Computed values

compound; space group; case; lab value; theory; V/N [Å³/atom]
intermetallic ThCu₄Cd; F4̄3m; -; -; DFT-r2SCAN; 16.2
Sn₅O₈ (tin oxide); P2₁/c; -; -; r2SCAN+rVV10; 14.1
BiInHf₂O₈ (bismuth indium hafnium oxide); P2; -; -; DFT-r2SCAN; 12.6
SrBiNiTaO₆; R3; -; -; DFT-HSE06; 12.8
intermetallic CaNi₃Rh₂; P6/mmm; -; -; DFT-r2SCAN; 14.9
Al₄O₃ (aluminum oxide); Pmc2₁; -; -; r2SCAN+rVV10; 11.8
KTi₃N₄ (potassium titanium nitride); R3̄m; -; -; DFT-PBEsol; 10.9
Co₂MnGe (cobalt manganese germanide); Cmcm; nonmagnetic calculation; -; DFT-r2SCAN; 10.9
intermetallic Ni₂AuSn₄; R3̄m; -; -; DFT-r2SCAN; 19.7
intermetallic Co₂Ni₃Pt₆; I4/mmm; -; -; DFT-PBEsol; 13.1
LiBeSb (lithium beryllium antimonide); P6₃mc; -; -; DFT-r2SCAN; 16.9
zircon-type LuVO4; I41/amd; -; volume = 12.80 Å³/atom (298 K, diffraction); DFT-HSE06; 12.8
MgTi4C2N3; R-3m; -; -; DFT-r2SCAN; 9.9
NbPS; Immm; -; volume = 16.08 Å³/atom (diffraction); r2SCAN+rVV10; 16.2
Be₂TiN₂ (beryllium titanium nitride); P6₃/mmc; -; -; r2SCANh; 7.5
PaSiSe; P4/nmm; -; -; DFT-r2SCAN; 21.6
NiMnF₈ (nickel manganese fluoride); Imm2; -; -; r2SCAN+rVV10; 10.7
Li₃AlB₆C₆; P3̄1m; -; -; r2SCAN+rVV10; 8.1
Yb6Cu22Zn; Immm; -; -; DFT-r2SCAN; 15.0
Sb₈Se₃S₉; P1̄; -; -; HSE06+D3; 23.6
MnTiO4; P42/m; -; -; r2SCAN+U; 12.1
Hf₅In₂H₄ (hafnium indium hydride); I4/mmm; -; -; DFT-r2SCAN; 15.2
Zr₁₅Zn₂AlSb₂ (zirconium zinc aluminum antimonide); R3̄m; -; -; r2SCAN+rVV10; 21.0
NiCoTe₄ (nickel cobalt telluride); P2/m; -; -; DFT-r2SCAN; 22.9
Li4MgGa2SnO8; P43; -; -; DFT-r2SCAN; 9.3
MoSeS; Pmma; -; -; DFT-r2SCAN; 20.4
CrSn₃Ge₁₂Te₁₆; R3m; -; -; DFT-r2SCAN; 28.8
intermetallic WNi₆Sn; P3̄m1; -; -; DFT-r2SCAN; 12.1
Mg₇Hg₈ReSe₈S₈; R3m; -; -; r2SCAN+rVV10; 25.6
Rb₂Co₃Ni₆In₆Sn₅; R3m; -; -; r2SCAN+rVV10; 20.4
MgZn₃As₃ (magnesium zinc arsenide); Imm2; -; -; DFT-r2SCAN; 21.1
SiS; P21/c; -; -; HSE06+D3; 21.3